With PET-OMAD-S (machine-learned potential), we obtain for La₃SeS₂ [P-3m1] a shear modulus (VRH average) of 21.41 GPa, a modulus of elasticity (Hill average) of 58.98 GPa, an elastic stiffness constant C11 of 113.3 GPa, an elastic stiffness constant C12 of 59.23 GPa, an elastic stiffness constant C13 of 75.25 GPa and an elastic stiffness constant C33 of 82.41 GPa.

Calculations on Gd₂N [R-3m] with MACE-MPA-0 (machine-learned potential) yield a lowest zone-centre optic mode frequency (negative when imaginary) of 83.10 cm-1.

Calculations on Sn2PbGeSe8 [P2/m] with SCAN+rVV10 yield an electronic density of states near the Fermi level (within about 0.4 eV) of 0.500 states/eV per atom.

Calculations on V₂PdCu [P4/mmm] (on the lattice of V2NiCu) with r²SCAN+SOC yield an electronic density of states near the Fermi level (within about 0.2 eV) of 0.891 states/eV per atom and a mean carrier speed at the Fermi energy of 3.720 10⁵ m/s.

With r2SCAN, we obtain for Sc₁₀CuAu [I4/mmm] (remark: doubtful: two programs disagree under PBEsol) a lattice parameter a of 4.683 angstrom and a c-axis length of 25.23 angstrom.

With LC-ωPBE+SOC, we obtain for Na₂CaPbBr₆ [R3] an elastic stiffness constant C33 of 29.75 GPa, an elastic stiffness constant C44 of 10.80 GPa, a polycrystalline Poisson's ratio ν (Hill average) of 0.329, a speed of sound (longitudinal, polycrystalline) of 2.847 km/s, a S-wave velocity of the polycrystalline material of 1.437 km/s and an elastic-constant Debye temperature TD of 150.7 K.

With r²SCAN+D3(BJ)-ATM, we obtain for Rb₆OTe₂ [Fm-3m] (on the lattice of Cs6OTe2) an average ε∞ of 3.765, a polarization-averaged long-wavelength refractive index of 1.940 and an optical anisotropy Δn (ne − no) of 0.000.

Calculations on Sr2Hg4AlInSi2 [C2] with vdW-DF-C09 yield an electronic density of states near the Fermi level (within about 0.2 eV) of 0.241 states/eV per atom.

Calculations on GaAl₂N₃ [P6₃mc] (at 4 GPa) with M06-SX yield a calculated E_gap of 5.2 eV. Measurements on GaAl2N3 (alloy, P63mc) find a band gap of 4.87 eV (film, optical transmittance and reflectance).

With PBEsol, we obtain for Ti₃MoC₂N₂ [P4mm] a bulk modulus B0 of 305 GPa.

Calculations on CaCoMnGe₂ [I-4m2] (+1% biaxial strain in the (001) plane) with PBEsol yield a V/N of 16 A^3/atom.

With PBEsol, we obtain for B20 CoSi [P213] (+1.5% uniaxial strain along [111]) a V/N of 11 A^3/atom.